PBEsol predicts that ordered HgSe<sub>0.2</sub>Te<sub>0.8</sub> (R3m) has a mean atomic volume of 33.6 Å³/atom.
As measured, AlAs (F-43m) has a volume of 22.67 Å³/atom (diffraction). PBEsol+D3(BJ) predicts that WZ AlAs has a mean atomic volume of 22.7 Å³/atom.